DFT results

* Cu3Au-type Rh3Hf: DFT (PBEsol) density 13.71 g/cm3, average distance from each atom to its closest neighbor 2.753 angstrom, a-axis lattice constant 3.893 angstrom, mean bond length between the Rh site and its 12 nearest neighbours 2.753 angstrom [lab value: a = 3.911 Å (Cu3Au type)]
* AlRu2Mo (space group P4/mmm): DFT (PBEsol) density 9.725 g/cm3, average distance from each atom to its closest neighbor 2.622 angstrom, a-axis lattice constant 4.287 angstrom, lattice constant c 3.021 angstrom, mean bond length between the Mo site and its 8 nearest neighbours 2.622 angstrom
* VZrTiN3 (space group I4mm): DFT (PBEsol) density 6.388 g/cm3, average distance from each atom to its closest neighbor 2.054 angstrom, a-axis lattice constant 3.052 angstrom, lattice constant c 12.95 angstrom, mean bond length between the V site and its 6 nearest neighbours 2.155 angstrom
* Nb3ZrC4 (space group Pm-3m): DFT (PBEsol) density 7.619 g/cm3, average distance from each atom to its closest neighbor 2.250 angstrom, a-axis lattice constant 4.500 angstrom, average nearest-neighbor distance around Zr (CN = 6) 2.250 angstrom, average nearest-neighbor distance around Nb (CN = 6) 2.250 angstrom
* CaWO4 (space group I41/a): DFT (PBEsol) density 6.204 g/cm3, average distance from each atom to its closest neighbor 1.905 angstrom, a-axis lattice constant 5.234 angstrom, lattice constant c 11.25 angstrom, mean bond length between the W site and its 4 nearest neighbours 1.802 angstrom [lab value: density = 6 g/cm³ (scheelite, specific gravity of mineral), a = 5.242, c = 11.372 Å (scheelite, 298 K, X-ray diffraction)]
* lithium bromide (space group F-43m): r2SCAN meta-GGA density 2.910 g/cm3, average distance from each atom to its closest neighbor 2.525 angstrom, a-axis lattice constant 5.831 angstrom, mean bond length between the Li site and its 4 nearest neighbours 2.525 angstrom [lab value: LiBr (Fm-3m): density = 3464 kg/m³ (298 K)]
* antifluorite potassium telluride: DFT (PBEsol) density 2.602 g/cm3, average distance from each atom to its closest neighbor 3.494 angstrom, a-axis lattice constant 8.069 angstrom, mean bond length between the K site and its 4 nearest neighbours 3.494 angstrom [lab value: density = 2.52 g/cm³ (fluorite, pycnometric), a = 8.168 Å (antifluorite)]
* fluorite-type tin dioxide: DFT (PBEsol) density 7.592 g/cm3, average distance from each atom to its closest neighbor 2.204 angstrom, a-axis lattice constant 5.090 angstrom, shortest Sn nearest-neighbor distance 2.204 angstrom [lab value: SnO2 (P42/mnm): density = 6.99 g/cm³]
* SnLi2 (space group P63/mmc): DFT (PBEsol) density 4.037 g/cm3, average distance from each atom to its closest neighbor 2.759 angstrom, a-axis lattice constant 4.706 angstrom, lattice constant c 5.688 angstrom, d_avg (Li site to first-shell neighbours) 2.989 angstrom
* CdTl (space group P4/mmm): DFT (PBEsol) density 10.45 g/cm3, average distance from each atom to its closest neighbor 3.270 angstrom, a-axis lattice constant 3.331 angstrom, lattice constant c 4.535 angstrom, mean bond length between the Tl site and its 12 nearest neighbours 3.290 angstrom
* cubic barium fluoride, uniaxial strain ∥ [001]: -2.4%: DFT (PBEsol) density 5.018 g/cm3, average distance from each atom to its closest neighbor 2.662 angstrom, shortest F nearest-neighbour distance 2.662 angstrom, longest F bond length in the first coordination shell 2.662 angstrom, average transverse strain 0.773 % [lab value: unstrained BaF2 (Fm-3m): density = 4.9 g/cm³]
* L21 AlNi2Hf: DFT (PBEsol) density 9.845 g/cm3, average distance from each atom to its closest neighbor 2.605 angstrom, a-axis lattice constant 6.017 angstrom, mean bond length between the Ni site and its 8 nearest neighbours 2.605 angstrom [lab value: a = 6.08 Å]
* Mg4SrBaSb4 (space group C2/m): DFT (PBEsol) density 4.375 g/cm3, average distance from each atom to its closest neighbor 2.976 angstrom, a-axis lattice constant 17.82 angstrom, unit-cell edge length b 4.739 angstrom, lattice constant c 8.186 angstrom, lattice parameter β (conventional cell) 117.3 deg
* CsBi2 (space group Fd-3m): DFT (PBEsol) density 8.247 g/cm3, average distance from each atom to its closest neighbor 3.593 angstrom, a-axis lattice constant 9.609 angstrom, mean bond length between the Cs site and its 16 nearest neighbours 4.028 angstrom [lab value: a = 9.76 Å (C15 Cu2Mg type)]
* B1 calcium selenide, (001) in-plane biaxial strain of -2%: DFT (PBEsol) density 4.050 g/cm3, average distance from each atom to its closest neighbor 2.875 angstrom, shortest Se nearest-neighbour distance 2.875 angstrom, longest Se bond length in the first coordination shell 2.953 angstrom, strain along the (001) plane normal 0.650 % [lab value: unstrained CaSe (Fm-3m): density = 3.8 g/cm³]
* cubic antiperovskite rubidium auride oxide: r2SCAN meta-GGA density 4.644 g/cm3, average distance from each atom to its closest neighbor 2.986 angstrom, a-axis lattice constant 5.516 angstrom, mean bond length between the Rb site and its 2 nearest neighbours 2.758 angstrom [lab value: a = 5.501 Å (X-ray diffraction)]
* Nb4FeRu3Sb4 (space group P-43m): DFT (PBEsol) density 9.052 g/cm3, average distance from each atom to its closest neighbor 2.594 angstrom, a-axis lattice constant 6.068 angstrom, average nearest-neighbor distance around Fe (CN = 8) 2.578 angstrom, average nearest-neighbor distance around Ru (CN = 8) 2.644 angstrom
* Au2LaB2 (space group I4/mmm): DFT (PBEsol) density 11.86 g/cm3, average distance from each atom to its closest neighbor 2.274 angstrom, a-axis lattice constant 4.067 angstrom, lattice constant c 9.386 angstrom, mean bond length between the Au site and its 4 nearest neighbours 2.540 angstrom
* A15 trivanadium silicide (space group Pm-3n): r2SCAN meta-GGA density 5.853 g/cm3, average distance from each atom to its closest neighbor 2.410 angstrom, a-axis lattice constant 4.682 angstrom, mean bond length between the Si site and its 12 nearest neighbours 2.617 angstrom [lab value: density = 5.7 g/cm³ (298 K), a = 4.712 Å]
* Mo3Ta (space group Cmmm): DFT (PBEsol) density 12.28 g/cm3, average distance from each atom to its closest neighbor 2.702 angstrom, a-axis lattice constant 3.161 angstrom, unit-cell edge length b 4.508 angstrom, lattice constant c 8.898 angstrom, mean bond length between the Ta site and its 8 nearest neighbours 2.763 angstrom
* YPb3S4 (space group Pm-3m): DFT (PBEsol) density 7.083 g/cm3, average distance from each atom to its closest neighbor 2.908 angstrom, a-axis lattice constant 5.815 angstrom, average nearest-neighbor distance around Y (CN = 6) 2.908 angstrom, average nearest-neighbor distance around Pb (CN = 6) 2.908 angstrom
* Cs2IBr (space group P4/mmm): DFT (PBEsol) density 4.624 g/cm3, average distance from each atom to its closest neighbor 3.806 angstrom, average nearest-neighbor distance around Br (CN = 8) 3.806 angstrom, average nearest-neighbor distance around I (CN = 8) 3.806 angstrom
* TaMoCN (space group P3m1): DFT (PBEsol) density 12.26 g/cm3, average distance from each atom to its closest neighbor 2.163 angstrom, a-axis lattice constant 2.937 angstrom, lattice constant c 5.490 angstrom, mean bond length between the Mo site and its 6 nearest neighbours 2.155 angstrom
* Hg2Pd (space group P4/mmm): DFT (PBEsol) density 12.91 g/cm3, average distance from each atom to its closest neighbor 2.776 angstrom, a-axis lattice constant 4.702 angstrom, lattice constant c 2.953 angstrom, mean bond length between the Pd site and its 10 nearest neighbours 2.812 angstrom
* WZ indium phosphide: DFT (PBEsol) density 4.770 g/cm3, average distance from each atom to its closest neighbor 2.543 angstrom, a-axis lattice constant 4.149 angstrom, lattice constant c 6.810 angstrom, mean bond length between the P site and its 4 nearest neighbours 2.545 angstrom [lab value: InP (P63mc): a = 4.142, c = 6.801 Å (nanostructure, X-ray diffraction); InP (zincblende, F-43m): density = 4.81 g/cm³ (298 K)]
* zinc-blende aluminum phosphide, (001) in-plane biaxial strain of +1.5%: DFT (PBEsol) density 2.321 g/cm3, average distance from each atom to its closest neighbor 2.380 angstrom, shortest P nearest-neighbour distance 2.380 angstrom, longest P bond length in the first coordination shell 2.380 angstrom, strain along the (001) plane normal -1.580 % [lab value: unstrained AlP (zincblende, F-43m): density = 2.42 g/cm³ (298 K)]
* Y3PbS4 (space group Pm-3m): DFT (PBEsol) density 5.771 g/cm3, average distance from each atom to its closest neighbor 2.788 angstrom, a-axis lattice constant 5.575 angstrom, average nearest-neighbor distance around Y (CN = 6) 2.788 angstrom, average nearest-neighbor distance around Pb (CN = 6) 2.788 angstrom
* MnP-type PtGe (space group Pnma): DFT (PBEsol) density 13.74 g/cm3, average distance from each atom to its closest neighbor 2.487 angstrom, a-axis lattice constant 5.745 angstrom, unit-cell edge length b 3.701 angstrom, lattice constant c 6.086 angstrom, mean bond length between the Ge site and its 8 nearest neighbours 2.690 angstrom [lab value: a = 5.732, b = 3.701, c = 6.088 Å (diffraction, on the paper's own axes)]
* MgCNi3 (space group Pm-3m), +1% biaxial strain in the (001) plane: DFT (PBEsol) density 6.482 g/cm3, average distance from each atom to its closest neighbor 2.046 angstrom, shortest C nearest-neighbour distance 1.874 angstrom, longest C bond length in the first coordination shell 1.905 angstrom, strain along the (001) plane normal -0.625 %
* ZnCd2S3 (space group I-4m2): DFT (PBEsol) density 4.686 g/cm3, average distance from each atom to its closest neighbor 2.431 angstrom, a-axis lattice constant 3.991 angstrom, lattice constant c 17.20 angstrom, mean bond length between the S site and its 4 nearest neighbours 2.459 angstrom
* rock-salt lithium chloride, (110) in-plane biaxial strain of -1.5%: r2SCAN meta-GGA density 2.181 g/cm3, average distance from each atom to its closest neighbor 2.507 angstrom, shortest Cl nearest-neighbour distance 2.507 angstrom, longest Cl bond length in the first coordination shell 2.537 angstrom, strain along the (110) plane normal 0.830 % [lab value: unstrained LiCl (Fm-3m): density = 2.068 g/cm³ (single crystal, 295 K)]
* CsCl-type MoTa: DFT (PBEsol) density 14.09 g/cm3, average distance from each atom to its closest neighbor 2.768 angstrom, a-axis lattice constant 3.196 angstrom, average nearest-neighbor distance around Mo (CN = 8) 2.768 angstrom, average nearest-neighbor distance around Ta (CN = 8) 2.768 angstrom